Computed values

formula & symmetry & system & expt. & method & remark & total magnetic moment per atom [μB per atom] \\
\hline
nickel tungstate & P2/c & -0.75% biaxial strain in the (010) plane & - & HSE06 & not the ground state & 0.33 \\
Cu3Au-type VPt3 & - & +3% uniaxial strain along [001], other dimensions held & unstrained VPt3 (Pm-3m): saturation moment per atom 0.025 μB (4.2 K, high-field magnetization to 150 kOe) & r²SCAN+rVV10 & - & 0.33 \\